We ran the Bethe-Salpeter equation (on r2SCAN's bands) on K3RhH4F10 in No. 2 and found that its BSE binding energy of the lowest singlet exciton is 4.812 eV, its splitting between the lowest singlet and the first non-dark singlet is 3992 meV and its singlet–triplet energy gap ΔE_ST is 610.0 meV. When Al2CO in No. 33 is calculated with hybrid DFT (HSE06), the theoretical energy band gap is 3.9 eV. We ran BSE on r2SCAN on (BF3)2(PF3) in No. 156 and found that its P K-edge linear dichroism is 1.862 Mb and its BSE core-exciton binding energy of the first P K-edge peak is 7.0 eV. We ran DFT (r2SCAN) on CaRhSi2P in No. 107 and found that its calculated density is 4.54 g/cc, its signed distance to the hull of all other phases (positive above) is 145 meV per atom, its cohesive energy (E_coh) is 4.81 eV/atom and its total density of states (TDOS) at E_F is 0.22 per eV per atom. When SbOI in No. 129 is calculated with HSE06 with spin-orbit coupling, the ΔE_g (smallest vertical gap minus band gap, HSE06 with SOC) is 0.13 eV and the E_g(HSE06) − E_g(HSE06+SOC) is 0.16 eV. We ran r2SCAN+rVV10 with independent particles and HSE06's gap on Li3LuF6 in No. 146 (gap: HSE06, wavelength: 589, thickness: 500) and found that its independent-particle electronic dielectric constant is 2.11. We ran r2SCAN+rVV10 on Hf2TiN2Cl2 in No. 160 and found that its calculated density is 8.18 g/cc, its cohesive energy (E_coh) is 6.20 eV/atom and its total density of states (TDOS) at E_F is 0.378 per eV per atom. We ran DFT-PBEsol on Ti2NbAl in No. 225 and found that its constant-volume pressure rise per kelvin at 300 K from DFT-PBEsol is 3.31 MPa/K. We ran hybrid DFT (HSE06) on Tl3AgTe2 in No. 14 and found that its theoretical minimum direct band gap is 1.13 eV. We ran DFT (r2SCAN) on VNiSb in No. 194 and found that its enthalpy of formation is -0.2 eV/atom. When Cs6TlPb8 in R-3 is calculated with DFT (r2SCAN), the atomic volume is 51 Å³/atom. When Sc2HfO in No. 194 is calculated with DFT (r2SCAN), the enthalpy of formation is -1.6 eV/atom. We ran DFT (r2SCAN) on Pt2Cu2H in No. 227 and found that its calculated density is 14.04 g/cc, its signed distance to the hull of all other phases (positive above) is 243 meV per atom, its cohesive energy (E_coh) is 4.20 eV/atom and its total density of states (TDOS) at E_F is 0.334 per eV per atom. When Rb4CaF6 in No. 167 is calculated with DFT (r2SCAN), the net magnetization is 0.0 Bohr magnetons per atom. When Mg3InN in Pm-3m is calculated with DFT (r2SCAN), the calculated density is 4.04 g/cc, the signed distance to the hull of all other phases (positive above) is 99 meV per atom, the cohesive energy (E_coh) is 2.89 eV/atom and the total density of states (TDOS) at E_F is 0.26 per eV per atom. When HgCdSiTe4 in No. 82 is calculated with r2SCAN+rVV10, the signed distance to the hull of all other phases (positive above) is 17 meV per atom. When Ge2SiO6 in No. 162 is calculated with DFT (r2SCAN) (remark: without LO-TO splitting), the maximum zone-center phonon frequency (no LO-TO splitting) is 795 cm⁻¹. When In3ICl2 in P21/m is calculated with r2SCAN+rVV10, the electron effective mass m* is 0.34 m_0. We ran derived from HSE06 and from r2SCAN's bands with HSE06's correction to the gap (with spin-orbit coupling) on ordered Mg0.5Zn0.5Te in No. 122 (temperature: 300, carriers: electrons, doping: 19) and found that its theoretical E_gap with SO coupling is 2.54 eV. When MgSiH6 in R-3 is calculated with DFT-PBEsol, the position of the strongest Raman peak above 50 cm⁻¹ is 723 cm⁻¹, the absolute Raman efficiency of the dominant line at wavenumbers greater than 50 cm⁻¹ is 2570.6 10⁻⁹ per cm and steradian, the combined scattering efficiency of all Raman peaks above 50 cm⁻¹ (longitudinal optical phonons omitted) is 5931.6 10⁻⁹ per cm and steradian, the integrated intensity of the strongest Raman peak relative to the total above 50 cm⁻¹ (LO modes excluded) is 43 % and the highest zone-centre vibrational wavenumber excluding the longitudinal-optical (LO) shift is 1959 cm⁻¹. When Pb2WO5 in Cc is calculated with hybrid DFT (HSE06), the theoretical energy band gap is 3.5 eV. Experiment gives Pb2WO5 (C2/m) a band gap of 3.9 eV (powder, UV/Vis reflectance absorption edge). When cubic SrMoO3 in No. 221 is calculated with DFT (r2SCAN), the ratio of the second-largest to the largest principal plasma energy is 0.38 and the redness minus yellowness (a* − b*) is -65. We ran DFT-PBEsol on LaGe3 in No. 166 and found that its theoretical energy band gap is 0.0 eV. When NaNdTi2O6 in No. 26 is calculated with DFT (r2SCAN) (remark: 4f moments left out), the net magnetization is 0.0 Bohr magnetons per atom. When NaAlGeO4 in No. 173 is calculated with r2SCAN+rVV10, the theoretical energy band gap is 4.5 eV. When Ti2AlC MAX phase is calculated with PBEsol, Reuss's bound at 300 K, the Reuss-averaged bulk modulus at 300 K (PBEsol) is 140.3 GPa. Measurements on it find a bulk modulus of 144 GPa (MAX phase). When Ni3CdSnS2 in No. 166 is calculated with r2SCAN, from the Fermi surface, the average plasma frequency is 2.25 eV. We ran DD-RSH-CAM with spin-orbit coupling on Cs2Al[B(OH)4](OH)4 in No. 81 and found that its theoretical energy band gap is 9.6 eV. We ran r2SCAN+rVV10 on RbHTe in No. 160 and found that its atomic volume is 34 Å³/atom. We ran DFT-PBEsol on BaWN3 in No. 1 and found that its net magnetization is 0.0 Bohr magnetons per atom. We ran DFT (r2SCAN) on Na2Sr2Pd in No. 139 and found that its enthalpy of formation is -0.2 eV/atom. We ran r2SCAN+rVV10, for the best-conducting or the mean polarisation on Ba2MgGe2 in P4/mbm (remark: above a zero of ε1 at 0.62 eV that is too damped to count) and found that its lowest plasmon energy (best-conducting or mean polarization) is 9.56 eV.